As measured, unstrained HfO2 (monoclinic, P21/c) has a smallest direct gap of 5.61 eV (powder, 300 K, diffuse reflectance). At the B3LYP level, hafnium dioxide (P4<sub>2</sub>/nmc, no. 137) (+1.6% uniaxial deformation along [100], cell otherwise fixed) shows a calculated smallest direct gap of 6.604 eV.
At the HSE06@PBE level, BaIn<sub>2</sub>P<sub>2</sub> (P6<sub>3</sub>/mmc, no. 194) shows a calculated smallest direct gap of 0.744 eV.